vdW-DF-cx gives CsB$_{3}$O$_{5}$ [#19] a volume of 13.4 Å³ per atom. Measurements on it find a volume of 13.35 Å³/atom (diffraction).

MS2 predicts that AlB2-type NbB$_{2}$ [#191] has a lattice constant a of 3.074 Å and a lattice constant c of 3.362 Å. Experimentally, NbB2 (P6/mmm) has a = 3.112, c = 3.265 Å (AlB2-type hexagonal, powder XRD).